Computed values

Within r2SCAN, RaGeO3 (R-3m) is found to have a lattice thermal conductivity in its best direction at 300 K by the Boltzmann equation in r2SCAN of 4.76 W/(m K). Within Boltzmann equation in r²SCAN+rVV10, BiCu3Se4 (I-42m) is found to have a share of the lattice thermal conductivity that is tunnelling between modes at 300 K by the Boltzmann equation in r2SCAN of 4.71 % and a mean width of the phonons, as a share of their frequency, in r2SCAN with dispersion forces at 300 K of 2.7 %. Within r2SCAN, B13C2 (R-3m) is found to have a net moment of 0.00 μB per atom. Within r²SCAN+rVV10, ErBiCl6 (Amm2) is found to have a volume of 24.0 Å³ per atom. Zn2SeS (R3m) was studied in HSE06, where its computed band gap equals 2.62 eV. Within r2SCAN, Mg2Si (Fm-3m) is found to have a lattice thermal conductivity along a at 300 K by the Boltzmann equation in r2SCAN of 12.46 W/(m K), a lattice thermal conductivity along b at 300 K by the Boltzmann equation in r2SCAN of 12.46 W/(m K), a lattice thermal conductivity along c at 300 K by the Boltzmann equation in r2SCAN of 12.46 W/(m K), a free path beyond which half of the heat is carried at 300 K by the Boltzmann equation in r2SCAN of 27.8 nm, a mean lattice thermal conductivity with one isotope of each element at 300 K by the Boltzmann equation in r2SCAN of 13.54 W/(m K) and a share of the heat-carrying phonons' scattering that is by four-phonon collisions at 300 K by the Boltzmann equation in r2SCAN of 8.4 %. In experiments on it, the thermal conductivity is 8 W/(m K) and the thermal conductivity is 7.9 W/(m K) (antifluorite, lattice part). Within r2SCAN, ErCr4Al8 (I4/mmm) is found to have a volume of 16.1 Å³ per atom. LaScS3 (Pnma) was studied in r2SCAN, where its static permittivity equals 21.7. Within r2SCAN, SrNiSn (Pnma) is found to have an energy of formation of -0.40 eV per atom. ordered In0.125Ga0.875As (F-43m) was studied in r²SCAN's bands fitted to HSE06's (with spin-orbit coupling), where its band gap of the bands used, in HSE06 with spin-orbit coupling equals 1.00 eV. Within HSE06+D3, lanthanum sulfide bromide (LaSBr) (Pbca) is found to have a computed band gap of 3.51 eV. ZrWMo (Imma) was studied in r2SCAN, where its density equals 11.19 g/cm³, its energy above competing phases equals 4 meV/atom, its cohesive energy equals 6.55 eV/atom and its states at Fermi level equals 0.46 per eV per atom. Within r2SCAN, Li2HgGeO4 (I-42m) is found to have a bulk modulus of 80 GPa. Ti2ZnAl(001) surface (P4/mmm) was studied in r2SCAN, where its surface energy equals 2.24 J/m². Zr2NiGa3 (R-3m) was studied in r2SCAN, where its bulk modulus equals 136 GPa. V3Zn2 (I4/mmm) was studied in r2SCAN, where its volume equals 13.7 Å³ per atom. Within r2SCAN, TiV3 (P4/nmm) (remark: the magnetic order is undecided) is found to have a largest atomic moment of 0.72 μB, a magnetisation of 0.00 T, a size of the spin polarisation at Fermi level of 0.00 % and a lead of parallel spins over the best other order of -4 meV per magnetic atom. Within r2SCAN, TiMoC2(10-14) surface (R-3m) is found to have a surface energy of 1.43 J/m². Within strained cells' stresses (r²SCAN+rVV10), Rb2CuTaTe4 (Fddd) (temperature: 600, bands: hse06, carriers: electrons, doping: 19) is found to have a longitudinal modulus, as AMSET was given it of 27 GPa. Within r²SCANh, Y2ZnO4 (C2/m) is found to have a static permittivity of 15.2. Zn3Al2Te6 (R3) was studied in r²SCAN+rVV10, where its density equals 5.15 g/cm³, its energy above competing phases equals 19 meV/atom and its cohesive energy equals 3.03 eV/atom. Within anisotropic Eliashberg theory in r²SCAN, TiVN (P31m) (spin-orbit: if heavy) is found to have a superconducting temperature by anisotropic Eliashberg theory in r2SCAN, with any correction for spin-orbit coupling of 0.3 K. ordered IrBr0.5Cl2.5 (Cm) was studied in HSE06, where its computed band gap equals 3.17 eV. In11Se16 (P-4m2) was studied in r²SCAN, from the optical spectrum, where its plasma energy of the free electrons equals 1.88 eV. NdScSi (I4/mmm) was studied in r²SCAN+rVV10, from the optical spectrum, where its plasma energy of the free electrons equals 2.25 eV. tellurium trioxide (TeO3) (R-3c) (start: r²SCAN) was studied in GW (G₀W₀@r²SCAN), where its computed band gap equals 2.91 eV. In experiments on TeO3 (R-3c), the band gap is 3.25 eV (VF3-type rhombohedral (phase I, beta-TeO3), powder). Sc5Se2 (C2/c) was studied in r2SCAN, where its net moment equals 0.00 μB per atom. Sr2MgUO6 (P21/c) was studied in r2SCAN, where its computed band gap equals 2.38 eV. MgZnSeS (P3m1) was studied in phonons at Γ and the response to a field (r²SCAN+rVV10), where its static permittivity, as AMSET was given it equals 7.7 and its polar phonon's effective energy equals 40 meV. Within r²SCAN+U, SrMnGe2O6 (C2/c) is found to have a free path beyond which half of the heat is carried at 300 K by the Boltzmann equation in r2SCAN+U of 32.2 nm and a share of the heat-carrying phonons' scattering that is by four-phonon collisions at 300 K by the Boltzmann equation in r2SCAN+U of 5.0 %. Within r2SCAN, CaNiZn (P-62m) is found to have a density of 5.06 g/cm³, an energy above competing phases of 84 meV/atom, a cohesive energy of 2.90 eV/atom and a states at Fermi level of 0.38 per eV per atom. Within PBEsol, Li6Au(111) surface (Cmcm) is found to have a work function of 3.07 eV.